{"formula": "rock-salt zirconium mononitride", "case": "under uniaxial strain of +1.5% in the [111] direction", "xc": "r2SCAN", "mean atomic volume [Å3/atom]": 12.1, "experiment": "unstrained ZrN (Fm-3m): volume = 11.99 Å³/atom (diffraction)"}
{"formula": "ZrS2", "sg": "P63mc", "case": "+3.6% uniaxial strain along [0001]", "xc": "rev-vdW-DF2", "mean atomic volume [Å3/atom]": 23.6}
{"formula": "AgSn2", "sg": "Fm-3m", "case": "+0.8% (111) biaxial strain", "xc": "PBEsol", "mean atomic volume [Å3/atom]": 24.9}
{"formula": "Si7Sn", "sg": "Cm", "case": "+0.8% (001) biaxial strain", "xc": "HSE06", "mean atomic volume [Å3/atom]": 21.9}
{"formula": "As5BGa4", "sg": "I-4m2", "xc": "r²SCAN+D4", "mean atomic volume [Å3/atom]": 20.6}
{"formula": "Ag2S2Se2SiZn", "sg": "Fmm2", "xc": "PET-OMAD-S (machine-learned potential)", "mean atomic volume [Å3/atom]": 21.8}
{"formula": "CoCuAl2", "sg": "Pmc21", "xc": "optB88-vdW", "mean atomic volume [Å3/atom]": 12.7}
{"formula": "Y3RuZn2", "sg": "P4/mmm", "xc": "vdW-DF-cx", "mean atomic volume [Å3/atom]": 21.0}
{"formula": "Li2BaMg2Si2", "sg": "R-3m", "xc": "HSE06", "mean atomic volume [Å3/atom]": 22.4, "experiment": "volume = 22.52 Å³/atom (293 K, diffraction)"}
{"formula": "PbSb4SnZn2", "sg": "I-4", "case": "at 1.5 GPa", "xc": "optPBE-vdW", "mean atomic volume [Å3/atom]": 32.7}
{"formula": "Ge3TaTi2", "sg": "Pmmm", "xc": "r2SCAN", "mean atomic volume [Å3/atom]": 15.9}
{"formula": "InNi2Sn", "sg": "P-6m2", "xc": "BEEF-vdW", "mean atomic volume [Å3/atom]": 18.1}
{"formula": "B6NP5", "sg": "P3m1", "xc": "r2SCAN", "mean atomic volume [Å3/atom]": 10.8}
{"formula": "α-lead monoxide", "sg": "P4/nmm", "case": "under uniaxial strain of +1.6% in the [100] direction", "xc": "rVV10", "mean atomic volume [Å3/atom]": 20.8, "experiment": "unstrained PbO (P4/nmm): volume = 19.64 Å³/atom (diffraction)"}
{"formula": "Ba2CaNbO6", "sg": "C2/m", "case": "under uniaxial strain of -1.5% in the [100] direction", "xc": "HSE06", "mean atomic volume [Å3/atom]": 15.2}
{"formula": "La4Zn3Ga", "sg": "R-3m", "xc": "PET-OMAD-S (machine-learned potential)", "mean atomic volume [Å3/atom]": 25.0}
{"formula": "CaCu4Tl", "sg": "F-43m", "xc": "PBEsol", "mean atomic volume [Å3/atom]": 15.4}
{"formula": "GaInN4Sc2", "sg": "Cmmm", "xc": "PBEsol", "mean atomic volume [Å3/atom]": 11.1}
{"formula": "AsCd2HgI3", "sg": "Pm", "xc": "PET-OMAD-S (machine-learned potential)", "mean atomic volume [Å3/atom]": 37.3}
{"formula": "AsNb4P3", "sg": "Pmm2", "xc": "HSE06", "mean atomic volume [Å3/atom]": 16.0}
{"formula": "Cu3Nb", "sg": "I4/mmm", "xc": "optB88-vdW", "mean atomic volume [Å3/atom]": 13.7}
{"formula": "CN2RuTa2", "sg": "Pm", "xc": "PET-OMAD-S (machine-learned potential)", "mean atomic volume [Å3/atom]": 11.2}
{"formula": "Ag2O4SiZn", "sg": "Pc", "case": "under uniaxial strain of +0.5% in the [001] direction", "xc": "PBEsol", "mean atomic volume [Å3/atom]": 12.8, "experiment": "unstrained Ag2O4SiZn (Pc): volume = 12.98 Å³/atom (diffraction)"}
{"formula": "V2Al3Zn3", "sg": "C222", "xc": "MACE-MPA-0 (machine-learned potential)", "mean atomic volume [Å3/atom]": 14.2}
{"formula": "MgO4Zn3", "sg": "P3m1", "case": "under uniaxial strain of +2.25% in the [0001] direction", "xc": "rigid-ion Morse (force field)", "mean atomic volume [Å3/atom]": 11.8}
{"formula": "CoSnF6", "sg": "R-3", "xc": "r2SCAN", "mean atomic volume [Å3/atom]": 13.3, "experiment": "volume = 13.65 Å³/atom (diffraction)"}
{"formula": "Al4HfTi2", "sg": "I4/mmm", "xc": "MS0", "mean atomic volume [Å3/atom]": 17.0}
{"formula": "ZnCd5S4Se2", "sg": "Cm", "xc": "AM05", "mean atomic volume [Å3/atom]": 25.4}
{"formula": "indium tantalate", "sg": "Cmmm", "case": "+1.5% (001) biaxial strain", "xc": "HSE06", "mean atomic volume [Å3/atom]": 12.6, "experiment": "unstrained InTaO4 (P2/c): volume = 11.98 Å³/atom (diffraction)"}
{"formula": "BaMg2P2O8", "sg": "P-3", "xc": "MACE-MPA-0 (machine-learned potential)", "mean atomic volume [Å3/atom]": 15.9}
{"formula": "Al2As3Ga", "sg": "I-4m2", "case": "+1.2% (110) biaxial strain", "xc": "PBEsol", "mean atomic volume [Å3/atom]": 23.1}
{"formula": "HgMgO2", "sg": "R-3m", "case": "under uniaxial strain of +1.2% in the [0001] direction", "xc": "r2SCAN", "mean atomic volume [Å3/atom]": 13.4}